Computed values

In3GaAsSb3 (space group R3m); HISS; calculated band gap 0.3 eV
intermetallic Mn3Rh (space group #221), +2.25% biaxial strain parallel to (001), zero out-of-plane strain; r2SCAN; density of states within about 0.2 eV of the Fermi level 1.207 states/eV per atom; mean Fermi velocity 2.894 10⁵ m/s; spin polarisation near the Fermi level 31.76 %; largest spin moment on one atom 3.040 μB [observed: unstrained Mn3Rh (cubic, Pm-3m): ordered moment = 3.5 μB (for Mn, 4.2 K)]
Hf2S3Se3Ti (space group #1); rVV10; energy of formation -1.4 eV per atom
NbSbSi (space group #129); r2SCAN; lowest optical phonon at the zone centre (negative if imaginary) 109.2 cm⁻¹
TiNbSnC (titanium niobium tin carbide) (space group #187); LDA; calculated band gap 0.0 eV
KNi2Se2 (potassium nickel selenide) (space group #139); mBEEF; volume 20 Å³ per atom [observed: volume = 20.49 Å³/atom (diffraction)]
double perovskite Ba2MgO6Te; PET-OMat-S (machine-learned potential); volume 14 Å³ per atom
intermetallic FePt2Ni (space group #123); r2SCAN; density of states within about 0.2 eV of the Fermi level 0.563 states/eV per atom; mean Fermi velocity 4.503 10⁵ m/s; spin polarisation near the Fermi level -55.43 %; largest spin moment on one atom 3.497 μB
KTaF6 (potassium tantalum fluoride) (space group #166); evGW@r2SCAN; calculated band gap 12.3 eV
intermetallic Mn5Ni (space group #189); MEAM (force field); shear modulus (Hill average) 44.87 GPa; Young's modulus (Hill average) 121.7 GPa; elastic constant C11 205.6 GPa; elastic constant C12 114.4 GPa; elastic constant C13 101.6 GPa; elastic constant C33 219.8 GPa
O3PtSi (space group #12); SCAN+rVV10; mean electron mass 1.13 electron masses
Mg4ZnS5 (space group I-4m2); PBEsol; lowest optical phonon at the zone centre (negative if imaginary) 56.61 cm⁻¹; mean electronic relative permittivity 4.459; mean lattice thermal conductivity at 300 K 13.86 W/(m K); lattice thermal conductivity across the c axis at 300 K 16.44 W/(m K); mean lattice thermal conductivity at 300 K with a single isotope of each element 14.38 W/(m K); long-wavelength refractive index (mean over directions) 2.111
Hf3Se4Te2 (space group #164); rev-vdW-DF2; volume 27 Å³ per atom
Ti2ZrC3 (space group Immm), on the lattice of Ti2VC3; r2SCAN+SOC; density of states within about 0.2 eV of the Fermi level 0.120 states/eV per atom
B1 AlN; HSE06; calculated smallest direct gap 7.333 eV [observed: AlN (F-43m): smallest direct gap = 5.93 eV (film, spectroscopic ellipsometry)]
SnAs2Se4 (space group R-3m); HSE06; calculated band gap 0.6 eV
CMn2Sb (space group #194); SevenNet-0 (machine-learned potential) (remark: doubtful: it relaxed to a cell whose proportions differ from the given one's by over 8%); shear modulus (Hill average) 25.26 GPa; Young's modulus (Hill average) 71.38 GPa; elastic constant C11 214.0 GPa; elastic constant C12 152.0 GPa; elastic constant C13 87.11 GPa; elastic constant C33 176.3 GPa
Ca3Al2As4 (calcium aluminum arsenide) (space group #15); PBEsol; energy of formation -1.0 eV per atom
Li2MgBr4 (lithium magnesium bromide) (space group #65), +1.5% [100]/[001] shear strain; r2SCAN (remark: without LO-TO splitting); top optical phonon 340 cm⁻¹
HfVW2 (space group Cmmm); optB88-vdW; density of states within about 0.2 eV of the Fermi level 1.005 states/eV per atom; mean Fermi velocity 4.100 10⁵ m/s
BiAlF6 (bismuth aluminum fluoride) (space group #148), at 12 gigapascals; r2SCAN (remark: without LO-TO splitting); top optical phonon 637 cm⁻¹
SSe4Sr5 (space group #139); AK13; hole mass (harmonic mean over directions) 0.717 m_e
intermetallic HfZrRh6 (space group #123); PBEsol (remark: without LO-TO splitting); top optical phonon 217 cm⁻¹
AgAuLaPd2Pt (space group #8); HSE06; calculated band gap 0.0 eV
Nb2Se (niobium selenide) (space group #129); r2SCAN+D3(BJ); density of states within about 0.2 eV of the Fermi level 0.549 states/eV per atom
AlAsIn2P2 (space group #8), at 1 gigapascals; HSE06; longest distance from In to its first shell of neighbours 2.651 Å; change in volume -1.356 %
Mg2Cd3S5 (space group R-3m), -1% biaxial strain in the (10-10) plane; r2SCAN; strain normal to the (10-10) plane 0.741 %
Ba2InO6P (space group #225), ε_biax = +2.25% in the (001) plane; PBEsol; energy relative to the unstrained cell 10.07 meV/atom; mean in-plane stress, positive in tension 5.612 GPa
CuPPtS2 (space group #36); PET-OMat-S (machine-learned potential); bulk modulus 113 GPa
Ag2CuS4Sb (space group #121); WC (remark: without LO-TO splitting); top optical phonon 302 cm⁻¹
Ta2NbWRu2 (space group Cmmm), +3% uniaxial strain along [001], other dimensions held; optB88-vdW; calculated band gap 0.0 eV
GeSb2Se4 (space group R-3m), -1.5% uniaxial strain along [0001]; r2SCAN+rVV10 (remark: without LO-TO splitting); top optical phonon 209 cm⁻¹